First-principles data

- La8P3NTe4 (space group R-3m), neutral Te vacancy (site 2 of 2), 32-atom cell, from the pure elements: r2SCAN ΔE_f 4.18 eV
- In2Te3(10-11) surface (space group R-3c), t_film = 9.2 Å: HSE06 computed bandgap energy 0.96 eV [observed: bulk In2Te3 (sphalerite, high-temperature, F-43m): band gap = 1.0 eV (298 K, approximate)]
- Bi3OSe3(0001) surface (space group P63/m), t_film = 15.1 Å: r2SCAN γ_surf 0.18 J/m2
- ordered WVSTe2.5Se0.5 (space group Cm): rev-vdW-DF2 average volume per atom 23.0 A^3/atom
- Au4Ba3Cu2(0 0 1) surface (space group C2/m), t_film = 8.7 Å: PBEsol (remark: doubtful) D(E) averaged from about 0.2 eV below to about 0.2 eV above E_F 0.338 states/eV per atom
- LaO3Sc(0 0 1) surface (space group P21/m), t_film = 12.8 Å: HSE06 computed bandgap energy 4.82 eV [observed: bulk LaO3Sc (Pnma): band gap = 6.0 eV (onset of optical conductivity)]
- AgLaO (space group P4/nmm), Au replacing Ag (AuAg), substituted fraction x = 1/8: r2SCAN computed energy separation between the highest filled and lowest empty states 0.000 eV
- L12 GeNi3, Mn replacing Ge (MnGe), substituted fraction x = 1/8: HSE06 D(E) averaged from about 0.4 eV below to about 0.4 eV above E_F 0.242 states/eV per atom, spin polarization around the Fermi energy 16.80 %, total spin moment per cell 11.57 μ_B, maximum spin magnetic moment on a single atom 3.997 μ_B
- Al2Ga6N7P (space group P3m1): HISS D(E) averaged from about 0.4 eV below to about 0.4 eV above E_F 0.025 states/eV per atom
- rocksalt ScSe(1 1 0) surface, t_film = 21.0 Å: r²SCAN+D3(BJ) E_vac − E_F 3.05 eV
- Al5As6In2Sb (space group R3m): PBEsol compression modulus 61 GPa
- Hf2NbTi2C5 (space group R-3m), Ag substituting for Ti, 1 in 8: SCAN+rVV10 D(E) averaged from about 0.4 eV below to about 0.4 eV above E_F 0.282 states/eV per atom
- Co6Si6Ti(10-11) surface (space group P6/mmm), t_film = 3.6 Å: HSE06 net spin moment 0.77 μ_B/atom
- Al2AsGa2N3 (space group Cm), neutral As on the Ga site (AsGa) (site 3 of 4), vs. pure elements, 32 atoms/cell: vdW-DF2 (remark: doubtful: it includes the strain energy of another functional's geometry) ΔE_f 2.46 eV
- Zr4As3 (space group I-43d): LAK D(E) averaged from about 0.4 eV below to about 0.4 eV above E_F 0.590 states/eV per atom
- chalcopyrite GeMgP2, Mn replacing Ge (MnGe), substituted fraction x = 1/8: PBEsol+SOC total spin moment per cell 2.998 μ_B, maximum spin magnetic moment on a single atom 2.851 μ_B, maximum absolute m_orb over all atomic sites 0.003 μ_B